Calculations on cadmium diphosphide (I4122, no. 98) with PBEsol yield a calculated direct gap E_g,dir of 1.511 eV. Experiment gives CdP2 (P43212) a band gap of 2.02 eV (single crystal, 293 K).

Calculations on NiCdZnO3 (Imm2) with MACE-MPA-0 (machine-learned potential) yield an incompressibility of 105 GPa.

With GLLB-SC, we obtain for BaFBr (F-43m, no. 216) (at 4 GPa) a calculated VBM–CBM gap of 10.09 eV. Experiment gives BaFBr (P4/nmm) at ambient pressure an optical gap of 7.6 eV (excitation spectrum threshold).

Calculations on Sn4S5Se3 (P3m1) with PBEsol+D3(BJ) yield an effective mass of electrons of 0.31 m_e.